Computed values

Ga$_{4}$ZnCaO$_{8}$ (space group F$\bar{4}$3m, no. 216) was studied in PBEsol+D3(BJ), where its average electron effective mass equals 0.24 m0.

Within rMGGAC, Ca2Au3Si (space group R-3m) is found to have a D(E) averaged from about 0.2 eV below to about 0.2 eV above E$_{F}$ of 0.360 states/eV per atom.

CrGeSTe (space group R$\bar{3}$m, no. 166) was studied in hybrid DFT (HSE06) (remark: doubtful: it relaxed to a cell whose proportions differ from the given one's by over 8%), where its largest local spin magnetic moment μ$_{spin}$ equals 3.841 Bohr magnetons.

Within v2-sregTM, luzonite-type Ga$_{0.75}$Al$_{0.25}$As is found to have a calculated band gap E$_{g}$ of 1.23 eV. As measured, Ga0.75Al0.25As (alloy, F-43m) has a band gap of 1.81 eV (film, 300 K, direct, reflectivity).

Al$_{2}$In$_{4}$N$_{3}$Sb$_{3}$ (space group P3m1, no. 156) was studied in r2SCAN+D3(BJ), where its D(E) averaged from about 0.4 eV below to about 0.4 eV above E$_{F}$ equals 0.198 states/eV per atom.

fergusonite lanthanum niobate (space group C2/c, no. 15) (uniaxial [001] strain of -0.8%) was studied in DFT (PBEsol), where its calculated band gap E$_{g}$ equals 3.60 eV. In the lab, unstrained LaNbO4 (monoclinic fergusonite, C2/c) shows a band gap of 4.35 eV (powder, UV-vis diffuse reflectance).

Al$_{3}$P$_{2}$Sb (space group I$\bar{4}$m2, no. 119) (-1% (001) biaxial strain) was studied in DFT (PBEsol), where its volume per atom equals 22.8 Å3/atom.

Within PBEsol+D3(BJ), LaLi$_{2}$AgP$_{2}$ (space group P$\bar{3}$m1, no. 164) (ε = +3% along [0001], all other strain components zero) (remark: doubtful: the gap is so narrow that the bands may be crossed or inverted) is found to have a calculated smallest valence-to-conduction band gap at the same k-point of 0.117 eV.

PtCa$_{2}$Se (space group R$\bar{3}$m, no. 166) was studied in TASK, where its average electron effective mass equals 0.25 m0.

Al$_{5}$AgPd$_{4}$ (space group P4/mmm, no. 123) was studied in DFT (r2SCAN), where its bulk resistivity at room temperature equals 8.8 uOhm cm.

MgSiO$_{3}$ (magnesium metasilicate) (space group Pmma, no. 51) was studied in r2SCAN+D3(BJ), where its directionally averaged hole effective mass (harmonic mean) equals 1.980 m0 and its energy difference ΔE with respect to the Cmcm phase equals -102.4 meV/atom.

Within DFT (PBEsol), PdPtF6 (space group R-3) (+1% uniaxial strain along [0001], other dimensions held) is found to have a D(E) averaged from about 0.2 eV below to about 0.2 eV above E$_{F}$ of 1.156 states/eV per atom, a strain energy of 0.245 meV/atom and a longitudinal stress in uniaxial tension (+) or compression (−) of 0.717 GPa.

Ta2CrIr (space group P4/mmm) was studied in DFT (r2SCAN), where its frequency of the lowest Γ-point optical mode (negative values denote imaginary frequencies) equals 109.9 cm^-1.

Nb2WMo (space group Pmmm) was studied in PET-OMAD-S (machine-learned potential), where its bulk elastic modulus equals 210 GPa.

Bi$_{2}$SnSe$_{2}$Te$_{2}$ (space group R3m, no. 160) (+0.8% (0001) biaxial strain) was studied in r2SCAN+rVV10, where its frequency of the lowest Γ-point optical mode (negative values denote imaginary frequencies) equals 29.85 cm^-1.

Within PET-MAD-S 1.6 (machine-learned potential), CuPd (space group R$\bar{3}$m, no. 166) is found to have a volume per atom of 13.4 Å3/atom. Measurements on CuPd (Pm-3m) find a volume of 13.34 Å³/atom (diffraction).